Within DFT (r2SCAN), TiV2Mo (F-43m) is found to have an average volume per atom of 14.6 Å³/atom.
Within DFT (r2SCAN), Mn3Zn2Al (Cmmm) is found to have a D(E) averaged from about 0.2 eV below to about 0.2 eV above EF of 0.546 states/eV per atom, a degree of spin polarisation around EF of -38.91 % and a maximum spin magnetic moment on a single atom of 3.485 μ_B.
Within DFT (r2SCAN), CsHSe (P21/m, no. 11) is found to have an average volume per atom of 34.3 Å³/atom.
Within DFT (r2SCAN), Al5NAs2PSb (Cm) is found to have an average volume per atom of 20.3 Å³/atom.
Within AM05, TaNbMoAl (P4mm, no. 99) is found to have a calculated bandgap energy of 0.00 eV.
Within SevenNet-l3i5 (machine-learned potential), HfTa3CN3 (Amm2) is found to have a Voigt–Reuss–Hill shear modulus of 96.07 GPa, a Young's modulus (Voigt–Reuss–Hill average) of 261.6 GPa, a Poisson's ratio νH in the Hill approximation of 0.361, a polycrystalline longitudinal sound velocity of 5.556 km s⁻¹, a polycrystalline transverse sound velocity of 2.587 km s⁻¹ and a θD from elastic constants of 387.5 K.
InAlB2P4 (Pmm2) was studied in DFT (r2SCAN), where its average volume per atom equals 16.8 Å³/atom.
Pt2Zn2Ge (P-3m1, no. 164) was studied in DFT (PBEsol), where its bulk modulus K equals 154 GPa.
Cd5ZnS4Se2 (Pmm2, no. 25) was studied in hybrid DFT (HSE06), where its calculated bandgap energy equals 1.91 eV.
Within HSE12s, 1T-PdSe2 (at 20 GPa) is found to have a calculated bandgap energy of 0.00 eV. When PdSe2 (layered pentagonal, Pbca) at ambient pressure is measured, the band gap is 0.49 eV (300 K, photoconductor spectral response).
Within DFT (PBEsol), NiRh5 (P-6m2, no. 187) (remark: without LO-TO splitting) is found to have a highest-frequency Γ mode without LO–TO splitting of 269 1/cm.
Y3Ag2Ga (P4/mmm, no. 123) was studied in HSE12s, where its lowest optical phonon frequency at Γ (imaginary shown as negative) equals 67.85 1/cm.
Within DFT (r2SCAN), TiMo7 (P4/mmm, no. 123) is found to have an intrinsic resistivity at 300 K of 6.7 μΩ cm.
La2Ag2Al (Immm, no. 71) was studied in DFT (PBEsol), where its bulk modulus K equals 67 GPa.
Ge5Si (I-4m2, no. 119) (-0.8% biaxial strain in the (001) plane) was studied in rSCAN, where its ΔE vs. the undeformed cell equals 1.201 meV per atom and its mean in-plane stress σ∥ (positive = tensile) equals -1.240 GPa.
Within DFT (LDA), h-BN (-0.5% uniaxial strain along [11-20]) is found to have a calculated minimum direct energy gap of 4.465 eV. In the lab, BN (hexagonal (layered), P63/mmc) shows a smallest direct gap of 6.42 eV (film, 300 K, photocurrent excitation spectroscopy).
Y2CrN (R-3m, no. 166) (+3% biaxial strain in the (0001) plane, other dimensions held) was studied in DFT (PBEsol) (remark: without LO-TO splitting), where its highest-frequency Γ mode without LO–TO splitting equals 334 1/cm.
Fe6Co4NiPt (C2/m) was studied in DFT (PBEsol) (remark: doubtful), where its b-axis lattice constant equals 6.262 angstrom.
L21 TaFe2Al (+0.8% biaxial strain in the (110) plane) was studied in DFT (PBEsol), where its lowest optical phonon frequency at Γ (imaginary shown as negative) equals 208.7 1/cm, its κl,avg (300 K) equals 27.13 W/(m K) and its isotopically pure lattice thermal conductivity κ_pure at 300 K, averaged over x, y and z equals 27.39 W/(m K).
Within MACE-MPA-0 (machine-learned potential), BaPtSb2 (P2/m) is found to have a bulk modulus K of 41 GPa.
MgZn2F6 (P-31m, no. 162) was studied in r2SCAN+D4, where its electron band mass equals 0.50 m₀.
BeMg3S2Se2 (R3m, no. 160) was studied in SG4 (remark: doubtful: it includes the strain energy of another functional's geometry), where its formation energy from the elements equals -1.08 eV/atom.
HfFeNiSi2 (I-4m2, no. 119) (-2.4% uniaxial strain along [001], other dimensions held) was studied in hybrid DFT (HSE06), where its D(E) averaged from about 0.2 eV below to about 0.2 eV above EF equals 0.290 states/eV per atom, its ΔE vs. the undeformed cell equals 8.689 meV per atom and its longitudinal stress in uniaxial tension (+) or compression (−) equals -9.152 GPa.
LaPtI (P-3m1, no. 164) (+2.25% biaxial strain in the (0001) plane) was studied in HSE06+D3, where its average volume per atom equals 33.3 Å³/atom.